Computed values

formula	symmetry	system	expt.	method	result
demicheleite-(I) (bismuth sulfoiodide)	-	+3% [010] uniaxial strain	BiSI (Pnma): a = 8.46, b = 4.14, c = 10.15 Å (diffraction, on the paper's own axes); unstrained BiSI (paraelectric phase I, Pnma): density = 6.6 g/cm³	PBE+D3(BJ)	cell length a 8.415 angstrom; unit-cell parameter b 4.283 angstrom; cell parameter along the c axis 9.972 angstrom; calculated density 6.801 g cm⁻³; average nearest-neighbor distance 2.817 angstrom; distance from iodine to the closest atom in its first coordination shell 3.223 angstrom
indium gallium aluminum selenide (InGa2AlSe6)	No. 146	-2% [0001] uniaxial strain	-	PBEsol	cell length a 6.607 angstrom; cell parameter along the c axis 17.33 angstrom; calculated density 5.742 g cm⁻³; average nearest-neighbor distance 2.545 angstrom; distance from gallium to the closest atom in its first coordination shell 2.540 angstrom; maximum distance from Ga to its first-shell neighbors 2.665 angstrom
PdWS3Se	No. 156	under 1.5 GPa pressure	-	rev-vdW-DF2	cell length a 3.367 angstrom; cell parameter along the c axis 11.25 angstrom; calculated density 6.999 g cm⁻³; average nearest-neighbor distance 2.427 angstrom; distance from tungsten to the closest atom in its first coordination shell 2.444 angstrom; maximum distance from W to its first-shell neighbors 2.447 angstrom
tetragonal Nb5Ge3	-	-	a = 10.14, c = 5.15 Å (W5Si3 type), density = 8.55 g/cm³ (W5Si3 type, X-ray density)	r2SCAN	cell length a 6.683 angstrom; cell parameter along the c axis 12.02 angstrom; calculated density 8.444 g cm⁻³; average nearest-neighbor distance 2.628 angstrom; distance from niobium to the closest atom in its first coordination shell 2.603 angstrom; maximum distance from Nb to its first-shell neighbors 3.212 angstrom
Eu-Ir-Pb compound Eu2Ir3Pb5	No. 36	-	-	PBE+U	cell length a 4.624 angstrom; unit-cell parameter b 28.03 angstrom; cell parameter along the c axis 7.620 angstrom
cobalt nickel silicide (Co3Ni2Si10)	No. 139	(110)-plane biaxial strain: -2.4%	-	PBE	cell length a 3.813 angstrom; cell parameter along the c axis 26.26 angstrom; calculated density 5.008 g cm⁻³; average nearest-neighbor distance 2.304 angstrom; distance from cobalt to the closest atom in its first coordination shell 2.290 angstrom; maximum distance from Co to its first-shell neighbors 2.324 angstrom
cesium lithium indium chloride (Cs2LiInCl6)	No. 123	-	-	PBEsol	cell length a 5.145 angstrom; cell parameter along the c axis 10.58 angstrom; calculated density 3.558 g cm⁻³; average nearest-neighbor distance 2.692 angstrom; distance from cesium to the closest atom in its first coordination shell 3.420 angstrom; maximum distance from Cs to its first-shell neighbors 3.420 angstrom
fluorite ceria	-	-	a = 5.411 Å (cerianite), density = 7.3 g/cm³ (approximate)	PBE	cell length a 5.464 angstrom; calculated density 7.009 g cm⁻³; average nearest-neighbor distance 2.366 angstrom; distance from oxygen to the closest atom in its first coordination shell 2.366 angstrom; maximum distance from O to its first-shell neighbors 2.366 angstrom
CrBr2 (chromium(II) bromide)	No. 2	-	CrBr2 (monoclinic, C2/m): density = 4.236 g/cm³ (298 K)	PBE+D3(BJ)	cell length a 3.568 angstrom; unit-cell parameter b 3.889 angstrom; cell parameter along the c axis 6.196 angstrom; calculated density 4.572 g cm⁻³; average nearest-neighbor distance 2.517 angstrom; distance from chromium to the closest atom in its first coordination shell 2.517 angstrom
TaSbO5	No. 10	(001)-plane biaxial strain: +2.4%	-	PBEsol	cell length a 6.408 angstrom; unit-cell parameter b 3.868 angstrom; cell parameter along the c axis 7.195 angstrom; calculated density 7.139 g cm⁻³; average nearest-neighbor distance 1.965 angstrom; distance from antimony to the closest atom in its first coordination shell 1.950 angstrom
Ta-Mo compound TaMo	No. 65	-	-	PBE	cell length a 3.239 angstrom; unit-cell parameter b 4.661 angstrom; cell parameter along the c axis 4.482 angstrom; calculated density 13.59 g cm⁻³; average nearest-neighbor distance 2.765 angstrom; distance from molybdenum to the closest atom in its first coordination shell 2.765 angstrom
Mn2AuIn	P4/mmm	-2% biaxial strain in the (110) plane	-	PBE	cell length a 3.403 angstrom; cell parameter along the c axis 5.802 angstrom; calculated density 10.43 g cm⁻³; average nearest-neighbor distance 2.735 angstrom; distance from indium to the closest atom in its first coordination shell 2.833 angstrom; maximum distance from In to its first-shell neighbors 2.901 angstrom
lanthanum bismuth gallium oxide (LaBiGa2O6)	No. 123	under 12 GPa pressure	-	PBE	cell length a 3.833 angstrom; cell parameter along the c axis 7.656 angstrom; calculated density 8.611 g cm⁻³; average nearest-neighbor distance 2.072 angstrom; distance from gallium to the closest atom in its first coordination shell 1.906 angstrom; maximum distance from Ga to its first-shell neighbors 1.922 angstrom
Li5FeGe2O8	C2	-	-	PBE+U	cell length a 7.585 angstrom; unit-cell parameter b 7.619 angstrom; cell parameter along the c axis 6.404 angstrom; conventional unit-cell parameter β 90.20 deg
Zr2PbSiO8	I-4m2	+1.6% uniaxial strain along [001]	-	PBEsol	cell length a 6.733 angstrom; cell parameter along the c axis 6.599 angstrom; calculated density 6.058 g cm⁻³; average nearest-neighbor distance 1.887 angstrom; distance from silicon to the closest atom in its first coordination shell 1.662 angstrom; maximum distance from Si to its first-shell neighbors 1.662 angstrom
Pb2CoWO6 (lead cobalt tungstate)	No. 12	-	b = 5.678 Å (250 K, neutron powder diffraction, on the paper's own axes)	PBE+U	cell length a 9.849 angstrom; unit-cell parameter b 5.728 angstrom; cell parameter along the c axis 5.788 angstrom; conventional unit-cell parameter β 125.7 deg
lithium mercury iodide (Li2HgI4)	No. 111	-	-	PBE	cell length a 6.539 angstrom; cell parameter along the c axis 6.296 angstrom; calculated density 4.454 g cm⁻³; average nearest-neighbor distance 2.803 angstrom
Mn-Cu compound MnCu2	No. 62	+4.5% [100] uniaxial strain	-	PBE	cell length a 5.458 angstrom; unit-cell parameter b 3.515 angstrom; cell parameter along the c axis 7.953 angstrom; calculated density 7.923 g cm⁻³; average nearest-neighbor distance 2.548 angstrom; distance from manganese to the closest atom in its first coordination shell 2.516 angstrom
Nb2AsP3	No. 8	-1.5% [001] uniaxial strain	-	PBE	cell length a 9.011 angstrom; unit-cell parameter b 3.319 angstrom; cell parameter along the c axis 7.547 angstrom; calculated density 5.906 g cm⁻³; average nearest-neighbor distance 2.511 angstrom; distance from phosphorus to the closest atom in its first coordination shell 2.332 angstrom
InBN2	No. 156	under 6 GPa pressure	-	PBE	cell length a 3.034 angstrom; cell parameter along the c axis 5.197 angstrom; calculated density 6.157 g cm⁻³; average nearest-neighbor distance 1.700 angstrom; avg. NN distance at the B site (4 neighbors) 1.736 angstrom
Sm-Cu-Ga compound SmCuGa3	No. 119	-	-	PBE	cell length a 4.227 angstrom; cell parameter along the c axis 10.72 angstrom; calculated density 7.337 g cm⁻³; average nearest-neighbor distance 2.673 angstrom
alpha-Sn	Fd-3m	-	a = 6.49 Å (α (grey, cubic)), density = 5.75 g/cm³ (grey tin, 293 K)	PBEsol	cell length a 6.529 angstrom; calculated density 5.667 g cm⁻³; average nearest-neighbor distance 2.827 angstrom
Cd2Pb	P63/mmc	at 6 GPa	-	PBE	cell length a 5.227 angstrom; cell parameter along the c axis 6.027 angstrom; calculated density 10.06 g cm⁻³; average nearest-neighbor distance 3.014 angstrom; avg. NN distance at the Pb site (11 neighbors) 3.211 angstrom
CdIn4As4S	R3m	-	-	PBE	cell length a 4.349 angstrom; cell parameter along the c axis 53.08 angstrom; calculated density 5.177 g cm⁻³; average nearest-neighbor distance 2.633 angstrom